Formula  Symmetry  System  Functional  Remark  Result  experimental value
Gd2Ni2In  P4/mbm, No. 127  -  PBEsol  -  volume 19 Å^3/atom  -
NbW2S3Te2Se  Cm  -  r²SCAN+D3(BJ)  -  density of electronic states g(E) within roughly 0.2 eV on either side of the Fermi level 0.345 states/eV per atom  -
NiVO4  Imma, No. 74  -  CHGNet 0.3.0 (machine-learned potential)  -  volume 10 Å^3/atom  -
PbHfO3  Amm2, No. 38  -  PBEsol  -  computed direct gap Eg,dir 2.821 eV  PbHfO3 (perovskite, Pbam): band gap 3.4 eV (optical measurement)
Mg2NiAl  P63/mmc  +0.75% uniaxial strain along [1-100]  MS-PBEl  -  density of electronic states g(E) within roughly 0.2 eV on either side of the Fermi level 0.343 states/eV per atom  -
YAl3O6  R-3, No. 148  -  WC  -  directionally averaged hole effective mass (harmonic mean) 1.351 m_0  -
Zr2GeSb3  P-4m2, No. 115  -  LDA  -  density of electronic states g(E) within roughly 0.2 eV on either side of the Fermi level 0.370 states/eV per atom  -
NiCo6Ag  P4/mmm, No. 123  -  r2SCAN  -  formation energy per atom 0.2 eV/atom  -
Hf5Au  C2/m, No. 12  -  PET-MAD-S 1.6 (machine-learned potential)  -  volume 21 Å^3/atom  -
W2Cu  P63/mmc, No. 194  on the lattice of V2Cu  optB86b-vdW  -  computed bandgap 0.0 eV  -
Cr2NiSn3  Cmmm, No. 65  -  HSE06  -  net spin moment 1.3 Bohr magnetons per atom  -
anticotunnite Li2O  -  -1.5% uniaxial strain along [001]  HSE06  -  computed bandgap 7.7 eV  unstrained Li2O (Fm-3m): band gap 8.0 eV (single crystal)
CSi4  Imm2, No. 44  +1.5% biaxial strain in the (001) plane  PET-MAD-S 1.6 (machine-learned potential)  -  elastic strain energy 4.372 meV per atom; mean in-plane stress σ∥ (positive = tensile) 2.938 GPa  -
Cs2NiBi2  Cmcm, No. 63  -  PET-OMat-S (machine-learned potential)  -  formation energy per atom -0.2 eV/atom  -
Mg2LaTaO6  R-3  at 10 GPa  rMS-RPBEl  -  computed direct gap Eg,dir 4.653 eV  -
Ta3PdAu2Zn6  Cmmm, No. 65  -  PBEsol  without LO-TO splitting  highest optical phonon frequency at Γ 204 cm^-1  -
Mg2GeO4  Fd-3m, No. 227  -  PBEsol  -  volume 10 Å^3/atom  volume 10.01 Å³/atom (diffraction)
Co4Ag3  R-3m, No. 166  -  SevenNet-l3i5 (machine-learned potential)  without LO-TO splitting  highest optical phonon frequency at Γ 313 cm^-1  -
InNbP2O8  C2/m  at 9 GPa  HSE06  -  volume 13 Å^3/atom  -
ordered Cd0.2Hg0.6Mg0.2Se  Imm2, No. 44  at 1.5 GPa  B3LYP  -  reflectance at 589 nm 24.08 %; refractive index at 589 nm 2.826; refractive index at 193 nm 2.391; extinction coefficient κ (λ = 193 nm) 1.472  -
BaSc2B2O7  Cmcm, No. 63  -  PBEsol  -  volume 13 Å^3/atom  -
Co4NiVS8  R3m, No. 160  -  HSE06  doubtful: it includes the strain energy of another functional's geometry  formation energy per atom -0.6 eV/atom  -
ordered W0.75Mo0.25O3  I4mm, No. 107  at 6 GPa  mTASK  doubtful  directionally averaged hole effective mass (harmonic mean) 1.505 m_0  -
Sr2NiCuP2  P-6m2, No. 187  -  HSE06  -  elastic stiffness c33 120.7 GPa; elastic stiffness c44 41.29 GPa; Poisson's ratio (Hill) 0.262; aggregate compressional wave velocity VP 5.199 km/s; speed of sound (shear waves, polycrystal) 2.953 km/s; Debye characteristic temperature from elastic data 358.0 K  -